monoclinic FePtGe2 [P21] | WC | largest atomic spin magnetic moment: 1.624 μB
trigonal ordered Ge0.625Si0.375 [P3m1] | LDA | lowest optical phonon frequency at Γ (imaginary shown as negative): 56.88 cm-1
tetragonal ordered Ge0.9Si0.1 [I-4m2] | GGA-PBE (remark: without LO-TO splitting) | top zone-centre optical mode: 373 cm-1
ordered AlSe0.5S0.5, two-dimensional structure, strained +2% along both in-plane axes | optB88-vdW | E_vac − E_VBM: 6.05 eV
rhombohedral Sb2Te3 [R-3m] | r²SCAN (remark: doubtful: it includes the strain energy of another functional's geometry) | formation energy from the elements: -0.12 eV atom⁻¹; vs experiment: formation enthalpy = -59.05 kJ/mol, or -0.1224 eV/atom (powder, 298 K, EMF with glycerol electrolyte)
Ag [Im-3m] | GGA-PBEsol | V/N: 16.7 A^3/atom; vs experiment: Ag (Fm-3m): volume = 16.87 Å³/atom (diffraction)
hexagonal RbAu4Tl6 [P-6m2] | PET-OMat-S (machine-learned potential) | V/N: 27.9 A^3/atom
tetragonal Fe9CoPd2 [P4/mmm] | GGA-PBEsol | V/N: 11.9 A^3/atom
Ba2ZrSnO6 [P4/mmm], at 8 GPa, started as Amm2 | GGA-PBE (remark: doubtful: it includes the strain energy of another functional's geometry) | relative enthalpy ΔH vs. the P4/mmm polymorph: -0.010 meV atom⁻¹
cubic LuH2, +1.5% (110) biaxial strain | GGA-PBEsol | density of states N(E) averaged over approximately E_F ± 0.2 eV: 0.195 states/eV per atom | Fermi velocity averaged over the Fermi surface: 7.138 10⁵ m/s | elastic strain energy: 2.970 meV atom⁻¹ | average in-plane stress (σ_xx + σ_yy)/2 (tensile > 0): 3.062 GPa
tetragonal ordered Hf0.25Zr0.75S2 [P-4m2] | r²SCAN | average electron effective mass: 0.24 mₑ
monoclinic ordered Ge0.25Si0.75O2 [C2], under uniaxial strain of -1.5% in the [010] direction, other dimensions fixed | RPBE | average electron effective mass: 0.66 mₑ
trigonal YbZn2Sb2 [P-3m1] | GGA-PBEsol | density ρ: 7.480 g/cm3 | mean nearest-neighbour distance: 2.760 Å | a-axis lattice constant: 4.405 Å | cell length c: 7.230 Å | average of the 4 shortest interatomic distances from the Zn site: 2.692 Å; vs experiment: a = 4.444 Å (powder, Guinier X-ray diffraction)
orthorhombic ordered Ga0.5Al0.5BN2 [Amm2], under uniaxial strain of +1% in the [100] direction | SevenNet-l3i5+D3(BJ) (machine-learned potential) | V/N: 8.3 A^3/atom
orthorhombic ordered Mg0.5Hg0.5Se0.5Te0.5 [Pmm2] | GGA-PBE | V/N: 32.1 A^3/atom
Sc2In3AlN6 [Fmmm], Fmmm order with 50% unlike pairs | r²SCAN | computed band gap E_g: 1.34 eV
trigonal ScIn2N3 [P3m1] | PET-OMAD-S (machine-learned potential) | C44: 37.58 GPa
trigonal Al3As2P [P3m1] | PET-MAD-S 1.6 (machine-learned potential) | bulk modulus: 71 GPa
trigonal ordered ZrS0.5SeTe0.5 [P3m1], under uniaxial strain of +2% in the [1-100] direction | rev-vdW-DF2 | density of states N(E) averaged over approximately E_F ± 0.4 eV: 0.455 states/eV per atom
rhombohedral GaAlO3 [R32] | LDA (remark: doubtful) | harmonic mean of the directional hole effective masses: 1.460 mₑ
ScGaAlN3 [Imm2], +2% biaxial strain in the (001) plane | GW (G0W0 from PBEsol) | computed direct gap E_g,dir: 3.064 eV
monoclinic Hg2ZnTe3 [C2], -1% (001) biaxial strain | RPBE+D3 | harmonic mean of the directional hole effective masses: 0.515 mₑ | elastic strain energy: 0.878 meV atom⁻¹ | average in-plane stress (σ_xx + σ_yy)/2 (tensile > 0): -0.452 GPa
Sc4InAlN6 [C2/m], -1% uniaxial strain along [001] | r²SCAN | elastic strain energy: 1.369 meV atom⁻¹ | uniaxial stress σ (positive in tension): -3.973 GPa
Sr3ZrTi2O9 [P-3m1] | LDA | V/N: 12.2 A^3/atom